Simulation summary

Ta₄MoWFe₂ (P4/mmm), superlattice period 2 + 2 by LDA -> formation energy -0.2 eV/atom
TiTaRe4 (F-43m) by PBEsol+DMFT -> theoretical band gap 0.0 eV
Ti₂ON (P6̄2m), superlattice period 2 + 2 by vdW-DF3-opt2 -> density of states within about 0.4 eV of the Fermi level 0.510 states/eV per atom
Co₄Al₄GaGe (P3̄m1), superlattice period 1 + 1 by PBEsol -> theoretical band gap 0.0 eV
Rh₆CoNi (P4/mmm), superlattice period 1 + 1 by PBEsol -> density 11.85 g/cm³, mean distance to the nearest neighbour 2.628 Å, lattice constant a 5.265 Å, lattice constant c 3.717 Å, mean distance from Co to its 12 nearest neighbours 2.629 Å, mean distance from Ni to its 12 nearest neighbours 2.633 Å
BeCd₂SSe₂ (Imm2) by optPBE-vdW -> theoretical band gap 1.1 eV
MgMnMo₂O₈ (P1̄), superlattice period 2 + 2 by PBEsol (remark: not the ground state) -> largest spin moment on one atom 4.135 μB
LaYCo₂Bi₄ (P4mm), superlattice period 1 + 1 by r2SCAN -> magnetic moment 0.3 μB/atom
ZnSnSb2 (I-42d) by r2SCAN+D3(BJ) (remark: doubtful: it includes the strain energy of another functional's geometry) -> formation energy -0.1 eV/atom
AuCu2 (Cmcm) by PBEsol -> formation energy 0.0 eV/atom
Cd₂SeS (P3m1), superlattice period 1 + 1 by PET-OMAD-S (machine-learned potential) -> volume 26 Å³/atom
Ba₂MgZnN (P4/mmm) by HSE06 -> formation energy -0.2 eV/atom
InGaBiAs (Pmm2), superlattice period 1 + 1 by TASK -> density of states within about 0.4 eV of the Fermi level 0.040 states/eV per atom
MgCoPtIn (P4/mmm), superlattice period 1 + 1 by r2SCAN -> volume 15 Å³/atom
Al₂SbAs (P4̄2₁m), superlattice period 2 + 2 by PBEsol+D3(BJ) (remark: doubtful) -> electron effective mass 0.25 m_e
AlB2-type CaSi2 (P6/mmm) by HSE06 -> theoretical band gap 0.0 eV [experimental value: CaSi2 (Cc type, tetragonal): band gap 0 eV (a metal, no gap)]
AlAs (P42/mnm) by HSE06 -> volume 24 Å³/atom [experimental value: AlAs (F-43m): volume 22.67 Å³/atom (diffraction)]
cubic perovskite SrNbO₃ by TPSS (remark: doubtful: it includes the strain energy of another functional's geometry) -> formation energy -2.9 eV/atom
Co₂NiCuIn₄ (Pmm2) by PBEsol -> formation energy 0.0 eV/atom
Ca2HfTiSb4 (P2/m), 1 + 1 superlattice by vdW-DF (remark: doubtful: it includes the strain energy of another functional's geometry) -> formation energy -0.7 eV/atom
cubic perovskite BaNbO₃ (Pm3̄m) by PBEsol -> volume 14 Å³/atom [experimental value: volume 13.18 Å³/atom (diffraction)]
NbWB₄ (R3̄m), superlattice period 2 + 2 by MACE-MPA-0 (machine-learned potential) -> elastic constant C44 185.6 GPa, Poisson's ratio (Hill average) 0.242, longitudinal speed of sound in a polycrystal 7.918 km/s, transverse speed of sound in a polycrystal 4.619 km/s, elastic Debye temperature 716.7 K
Nb4Co4InGa (Pmc21), 2 + 2 superlattice by PBEsol -> volume 14 Å³/atom
CeAuGe (P6₃mc) by MVS -> theoretical band gap 0.0 eV
SiS₂, isolated sheet by r2SCAN+D4 -> formation energy -0.7 eV/atom
CaMg₂S₃ (P3̄m1) by HSE06 -> hole mass (harmonic mean over directions) 0.507 m_e
Ag2ZnCdInGa (Pm), 2 + 2 superlattice by r2SCAN (remark: doubtful: the cells may differ in a second way, such as a distortion that only some of them made, so their differences needn't come from the stated change) -> density of states within about 0.4 eV of the Fermi level 0.244 states/eV per atom
WRu₃Al₂ (Cmmm) by PET-MAD-S 1.6 (machine-learned potential) -> shear modulus (Hill average) 117.6 GPa, Young's modulus (Hill average) 298.9 GPa, highest zone-centre vibration of the computed cell 332.5 cm⁻¹, Poisson's ratio (Hill average) 0.271, longitudinal speed of sound in a polycrystal 5.887 km/s, transverse speed of sound in a polycrystal 3.300 km/s
LaVN₂ (P4/mmm) by PBEsol -> bulk modulus 189 GPa
Nb₂V₂PdIn (Cmmm), superlattice period 1 + 1 by r2SCAN -> formation energy -0.1 eV/atom
Ni₂AsSe₂, isolated sheet, 2L, parallel orientation, Se eclipsing Se by r2SCAN+D3(BJ) -> density of states within about 0.2 eV of the Fermi level 0.471 states/eV per atom, binding energy of the two layers 0.349 J/m²
SnPbTe₂ (P6̄m2), superlattice period 4 + 4 by r2SCAN -> density 7.048 g/cm³, mean distance to the nearest neighbour 3.242 Å, lattice constant a 4.474 Å, lattice constant c 31.59 Å, mean distance from Pb to its 6 nearest neighbours 3.277 Å, mean distance from Sn to its 6 nearest neighbours 3.226 Å